- monoclinic AlPO4(0 0 1) surface (No. 4), 13.5 Å thick film: HSE ionization potential 9.13 eV
- β-GaSe (No. 194), free-standing 2D crystal, 1L: HSE06@PBE calculated smallest direct gap 2.969 eV [experiment: bulk GaSe (P63/mmc): smallest direct gap 1.97 eV (powder, diffuse reflectance)]